When HfNbSi4W2 (space group Pmm2, no. 25) is calculated with PBEsol+DMFT, the theoretical energy gap is 0.00 eV. When Pb6SSe5 (space group C2/m, no. 12) (-1% biaxial strain in the (100) plane) is calculated with PET-OMat-S (machine-learned potential), the min. optical phonon freq. at Γ (imag. as negative) is 15.31 cm^-1. When Al2Cd3Te6 (space group R3, no. 146) is calculated with r2SCAN meta-GGA, the min. optical phonon freq. at Γ (imag. as negative) is 36.76 cm^-1, the one-third of the trace of the high-frequency dielectric tensor is 6.869 and the n∞ (orientational average) is 2.621. We ran AM05 on AlAs2B (space group P-4m2, no. 115) (-0.5% biaxial strain in the (001) plane) and found that its strain-induced change in total energy is 0.481 meV atom⁻¹ and its mean biaxial stress (tension positive) is -0.860 GPa. We ran r2SCAN meta-GGA on Hf2MnPd (space group Fm-3m, no. 225) and found that its elastic constant C44 is 59.20 GPa, its νH is 0.344, its isotropic aggregate VP is 4.405 km s⁻¹, its polycrystalline transverse sound velocity is 2.148 km s⁻¹ and its ΘD (elastic) is 280.6 K. We ran HSE06 hybrid DFT on MgPb4Te2S2Se (space group C2/m) and found that its calculated density is 7.295 g/cm^3, its average nearest-neighbor distance ⟨dNN⟩ is 2.914 Å, its lattice parameter a is 14.35 Å, its unit-cell edge length b is 4.335 Å, its cell parameter along the c axis is 10.57 Å and its conventional unit cell angle β is 120.0 degrees. We ran MS0 on Ag4Sc (space group I4/m, no. 87) and found that its mean density of states in a window of roughly ±0.4 eV centred on EF is 0.305 states/eV per atom. We ran AM05 on body-centered cubic tantalum metal (+2% uniaxial strain along [001]) and found that its theoretical energy gap is 0.00 eV. As measured, unstrained Ta (Im-3m) has a band gap of 0 eV (a metal, no gap). When Ca2ICl3 (space group Cm) is calculated with r2SCAN+rVV10, the E_f is -2.60 eV atom⁻¹. We ran HISS on Al3As2BN2 (space group P3m1, no. 156) (remark: without LO-TO splitting) and found that its highest phonon wavenumber at q = 0 (without LO–TO splitting) is 860 cm^-1. We ran EAM (force field) on Ni2PtTi (space group Cmcm, no. 63) and found that its min. optical phonon freq. at Γ (imag. as negative) is 49.96 cm^-1. When Cu2RuTi (space group F-43m, no. 216) is calculated with PET-OMat-S (machine-learned potential), the E_f is -0.08 eV atom⁻¹.